(010) Ti4CN3 surface [P2/c], 12.0-Å-thick slab | r²SCAN | work function: 2.91 eV
ordered Hf0.2Zr0.4Ti0.4N [Immm] | PET-OMat-S (machine-learned potential) | lowest optical phonon at the zone centre (negative if imaginary): 118.8 cm⁻¹
(311) L12 Pd3Fe surface, 4.6-Å-thick slab | r²SCAN | net magnetic moment: 1.13 μB/atom
Bi2MgO4 [C2/m] | DFT-LDA (remark: doubtful: it includes the strain energy of another functional's geometry) | formation energy: -1.92 eV/atom
β-TiAl2O5 [Cmcm], cadmium at the aluminum position (CdAl), 1 in every 12 substituted | GGA-PBEsol | substitution energy: 7.56 eV
ordered Ga0.125Al0.875P0.5As0.5 [P1], neutral arsenic-on-phosphorus antisite (AsP) (site 3 of 4), 32-atom supercell, elemental reference states | MACE-MPA-0 (machine-learned potential) | formation energy: 0.27 eV
(100) MnMgP surface [P4/nmm], 5.6-Å-thick slab | DFT-LDA | net magnetic moment: 0.90 μB/atom
(001) ZnPd4Ti4 surface [I4/mmm], 7.6-Å-thick slab | HSE | density of states within about 0.2 eV of the Fermi level: 0.512 states/eV per atom
Hf2S [P63/mmc], Au substituting for Hf, 1 in 16 | r²SCAN | density of states within about 0.4 eV of the Fermi level: 0.372 states/eV per atom
Al4NiIr2Ru [P4mm], neutral ruthenium-on-iridium antisite (RuIr) (14-fold site), periodic cell with 32 atoms | HISS | density of states within about 0.4 eV of the Fermi level: 0.158 states/eV per atom
SrRu2O6 [P-31m] | r²SCAN | lattice constant a: 5.267 Å | lattice constant c: 5.109 Å; vs expt.: a = 5.201, c = 5.23 Å (293 K, X-ray powder diffraction)
AlZnIr2 [P4/mmm], silver at the iridium position (AgIr), 1 in every 16 substituted | r²SCAN (remark: doubtful: it includes the strain energy of another functional's geometry) | substitution energy: 1.23 eV